Computed values

compound	space group	system	expt.	theory	remark	result
monoclinic GaAlSSe2	Cc	-	-	OFR2	-	mh* (harmonic average over directions) 0.563 m_0
trigonal MgCdHgSe3	P3m1	-	-	DFT-PBEsol	doubtful: the gap is so narrow that the bands may be inverted	me* 0.03 m_0
Ca3SnGe2Te6	P1	-	-	DFT-PBEsol	-	ΔEf -0.88 eV per atom
La3SbBiAs	C2/c	at 0.5 GPa	-	r2SCAN+SOC	-	electronic DOS in a window of about ±0.4 eV centered on the Fermi energy 0.164 states/eV per atom
Cd5S3Se2	I-4m2	+2% uniaxial strain along [001]	-	hybrid DFT (HSE06)	-	calculated electronic band gap 1.69 eV
W2Cr3Mo	Amm2	-	-	MACE-MPA-0 (machine-learned potential)	-	cell volume per atom 14.0 Å^3/atom
tetragonal Mg2Mn2Ti	I4/mmm	-	-	optB88-vdW	doubtful	net spin moment 0.92 μ_B/atom
LaN2	I4/mmm	-	-	DFT (LDA)	-	electronic DOS in a window of about ±0.2 eV centered on the Fermi energy 0.641 states/eV per atom; average Fermi velocity 4.732 10⁵ m/s
tetragonal Mg2Pt5Cu	I4/mmm	-	-	PET-OMAD-S (machine-learned potential)	-	G_VRH 75.51 GPa; VRH Young's modulus 198.0 GPa; single-crystal elastic constant C11 291.1 GPa; single-crystal elastic constant C12 95.01 GPa; single-crystal elastic constant C13 144.8 GPa; single-crystal elastic constant C33 222.4 GPa
tetragonal Sc2ZrTiCu8	I4/mmm	-	-	DFT-PBEsol	-	vt (polycrystal) 2.655 km/s; Debye temperature derived from elastic moduli 365.8 K
rhombohedral Zn6HgS6Se	R3m	-	-	PET-OMat-S (machine-learned potential)	without LO-TO splitting	highest-frequency Γ mode without LO–TO splitting 325 cm^-1
rhombohedral Ca2CN2O	R-3m	-	-	DFT-PBEsol	-	cell volume per atom 13.7 Å^3/atom
B5P3Sb2	R3m	+3% biaxial strain in the (0001) plane	-	hybrid DFT (HSE06)	-	calculated smallest valence-to-conduction band gap at the same k-point 1.504 eV; energy relative to the unstrained structure 26.39 meV atom⁻¹; mean in-plane normal stress in the tension-positive convention 9.466 GPa
rhombohedral Cd2Zn3SSe4	R3m	-3% biaxial strain parallel to (11-20)	-	DFT (r2SCAN)	-	energy relative to the unstrained structure 14.36 meV atom⁻¹; mean in-plane normal stress in the tension-positive convention -3.121 GPa
rhombohedral EuAg4Sb2	R-3m	-	a = 4.724, c = 24.689 Å (295 K, diffraction)	DFT-PBEsol	-	mass density 9.133 g cm⁻³; average distance from each atom to its closest neighbor 2.848 angstrom; lattice constant a 4.651 angstrom; unit-cell edge length c 24.08 angstrom; mean bond length between the Eu site and its 14 nearest neighbours 3.430 angstrom
orthorhombic CsIn3Br4	Cmmm	-	-	DFT-PBEsol	doubtful	mh* (harmonic average over directions) 0.303 m_0
orthorhombic CdMg2S2Se	Cmc21	-	-	M06	-	calculated electronic band gap 4.10 eV
tetragonal CaCu2O4	I41/a	-	-	hybrid DFT (HSE06)	-	calculated electronic band gap 2.27 eV
beta-magnesium silicide	-	under uniaxial strain of +1% in the [111] direction	-	DFT (r2SCAN)	-	energy relative to the unstrained structure 0.765 meV atom⁻¹; stress along the uniaxial loading direction (positive for tension) 1.154 GPa
orthorhombic Mg3ZnO4	Pmmm	-1.2% biaxial strain parallel to (001)	-	DFT-PBEsol	-	calculated smallest valence-to-conduction band gap at the same k-point 3.524 eV
cubic ZrFeRhGa	F-43m	at a pressure of 3 GPa	-	hybrid DFT (HSE06)	-	cell volume per atom 14.3 Å^3/atom
orthorhombic Al2S2Se	Immm	-	-	hybrid DFT (HSE06)	-	calculated smallest valence-to-conduction band gap at the same k-point 2.203 eV
hexagonal Y2AuZnSi2	P-6m2	-	-	hybrid DFT (HSE06)	-	ΔEf -0.78 eV per atom
KGaF3	P-1	-	-	DFT (r2SCAN)	-	maximum phonon frequency at Γ (simulation cell) 592.4 cm^-1
Pb2Sn2SSe3	Pmm2	-	-	WC	-	lowest q = 0 optical phonon frequency ν_opt (minus sign if imaginary) -68.62 cm^-1
AgCoSe2	I-42d	-	-	DFT (r2SCAN)	-	net spin moment 0.00 μ_B/atom
trigonal AlSiTe3	P-31m	-	-	r2SCAN+rVV10	without LO-TO splitting	highest-frequency Γ mode without LO–TO splitting 508 cm^-1
silver	-	-	plasma energy 9 eV (approximate, Drude plasma energy)	DFT (LDA)	-	electronic DOS in a window of about ±0.2 eV centered on the Fermi energy 0.270 states/eV per atom; average Fermi velocity 14.02 10⁵ m/s; ħω_p (directional average) 9.061 eV; direction-averaged ρλ 8.521 10⁻¹⁶ Ω m²
Hf2CSb	R-3m	-	-	WC	-	electronic DOS in a window of about ±0.2 eV centered on the Fermi energy 0.514 states/eV per atom; average Fermi velocity 5.288 10⁵ m/s
CaInFeF6	P312	-	-	DFT (LDA)	-	net spin moment 0.56 μ_B/atom
GaAl4NAs4	Imm2	at 6 GPa	-	DFT-PBEsol	-	cell volume per atom 18.6 Å^3/atom
tetragonal Au3Cu	I4/mmm	(100) plane strained biaxially by +2.4%, remaining dimensions unchanged	-	DFT-PBEsol	without LO-TO splitting	highest-frequency Γ mode without LO–TO splitting 142 cm^-1